tetragonal K3H2F (I4/mmm) by DD-r2SCANH => calculated band-gap energy 7.2 eV
CrMo3Ru2 (R-3m), +2.4% biaxial strain in the (11-20) plane by DFT-HSE06 => cell volume per atom 15 Å³/atom
trigonal MgThI6 (P-31m) by r2SCAN+rVV10 => effective mass of electrons 1.08 m_e
ferroelectric orthorhombic hafnium dioxide, +1% strain applied along the [100] axis by DFT-r2SCAN => cell volume per atom 11 Å³/atom [measured: unstrained HfO2 (P21/c): volume = 11.53 Å³/atom (diffraction)]